First-principles data

Formula; Symmetry; System; Functional; Remark; Result; experiment
CoCu2Al2; R3m; -; EAM (force field); -; mean atomic volume 13.6 A^3/atom; -
MoSSe; P63mc; +0.8% biaxial strain in the (0001) plane; GFN1-xTB (tight binding); doubtful: it relaxed to a cell whose proportions differ from the given one's by over 8%; calculated energy band gap 0.97 eV; MoSSe (P3m1): optical gap = 1.78 eV (film, 1 layer, 0 K, photoluminescence of the neutral exciton)
YIr2Si2; I4/mmm; at 3 GPa; WC; -; N(E) within ~0.2 eV of E_F 0.336 states/eV per atom; -
KCuF2; P4/mmm; -; PBE; -; formation energy from the elements -1.59 eV per atom; -
rocksalt RbF; -; -2% biaxial strain in the (110) plane; RPBE+D3; -; mean atomic volume 24.9 A^3/atom; unstrained RbF (Fm-3m): volume = 22.43 Å³/atom (diffraction)
SrTaO3; Pm-3m; on the lattice of BaTaO3; optB88-vdW; -; "ν_VRH 0.277; longitudinal wave speed c_L in a polycrystal 5.859 km s⁻¹; shear sound speed (polycrystalline) 3.254 km s⁻¹; θ_D^el 448.4 K"; -
LiAgCl2; Pmn21; -; PBE; -; formation energy from the elements -1.17 eV per atom; -
SnZnO2; P4mm; -; HSE06; -; calculated minimum vertical band gap 2.609 eV; -
Al3P2As; P3m1; +1% uniaxial strain along [0001], other dimensions held; PBEsol; -; "lowest Γ-point phonon frequency excluding acoustic modes (imaginary reported as negative) 75.52 cm-1; orientationally averaged electronic relative permittivity ε_r,∞ 8.740"; -
TeMoO6; -; isolated sheet, on the lattice of WMoO6; PBE; doubtful; N(E) within ~0.2 eV of E_F 0.151 states/eV per atom; -
Sb2Si2O7; Fd-3m; -; r²SCAN; -; calculated energy band gap 2.33 eV; -
TaMoSe3S; P3m1; -; r2SCAN+rVV10; -; N(E_F) 0.487 states/eV per atom; -